At the vdW-DF-cx level, HfZr3Pd2 (P4mm) shows a cell volume per atom of 19.3 Å3/atom.
According to DFT-r2SCAN, tetragonal CaZnSi<sub>3</sub> (I4mm, No. 107) has a cell volume per atom of 18.3 Å3/atom.
According to DFT-PBEsol, ZrNbAs (I4/mmm) (+0.8% biaxial strain in the (001) plane) has a cell volume per atom of 18.2 Å3/atom.
At the optPBE-vdW level, monoclinic TaVGa<sub>2</sub> (Pm, No. 6) shows a cell volume per atom of 15.8 Å3/atom.
At the PET-OMAD-S (machine-learned potential) level, L10 AuCu (P4/mmm) (-1% uniaxial strain along [100]) shows a cell volume per atom of 14.2 Å3/atom. When unstrained AuCu (P4/mmm) is measured, the volume is 14.39 Å³/atom (diffraction).
According to SevenNet-l3i5 (machine-learned potential), monoclinic ordered Ag<sub>2</sub>Si<sub>0.5</sub>Ge<sub>0.5</sub>Se<sub>2.5</sub>S<sub>0.5</sub> (Cm, No. 8) has a cell volume per atom of 25.5 Å3/atom.
According to DFT-r2SCAN, monoclinic BaAuO<sub>2</sub> (C2/m, No. 12) has a cell volume per atom of 18.1 Å3/atom.
According to optPBE-vdW, rhombohedral Ba<sub>2</sub>AgO<sub>2</sub>I (R-3m, No. 166) has a cell volume per atom of 29.3 Å3/atom.
According to PET-MAD-S 1.6 (machine-learned potential), monoclinic ordered Sn<sub>2.5</sub>Ge<sub>0.5</sub>Si<sub>2</sub>C (Cm, No. 8) (+1% isotropic strain within the (001) plane) has a cell volume per atom of 22.1 Å3/atom.
According to PET-OMat-S (machine-learned potential), Heusler GdPd<sub>2</sub>In (-1% isotropic strain within the (001) plane) has a cell volume per atom of 20.0 Å3/atom. When unstrained GdPd2In (Fm-3m) is measured, the volume is 19.27 Å³/atom (diffraction).
At the rVV10 level, TaPt2SSe5 (P3m1) shows a cell volume per atom of 22.2 Å3/atom.
According to DFT-r2SCAN, monoclinic PtPd<sub>2</sub>Tl (C2/m, No. 12) has a cell volume per atom of 16.6 Å3/atom.
At the DFT-r2SCAN level, tetragonal BaAu<sub>2</sub>P<sub>2</sub> (I4/mmm, No. 139) shows a cell volume per atom of 21.3 Å3/atom.
At the DFT (LDA) level, orthorhombic Cd<sub>6</sub>PtAg (Amm2, No. 38) shows a cell volume per atom of 19.2 Å3/atom.
At the DFT-r2SCAN level, Li2TlAsS4 (I-42m) shows a cell volume per atom of 22.6 Å3/atom.
According to SOGGA, tetragonal BeZnSe<sub>2</sub> (P-4m2, No. 115) (uniaxial strain ε = -1% along [001]) has a cell volume per atom of 19.3 Å3/atom.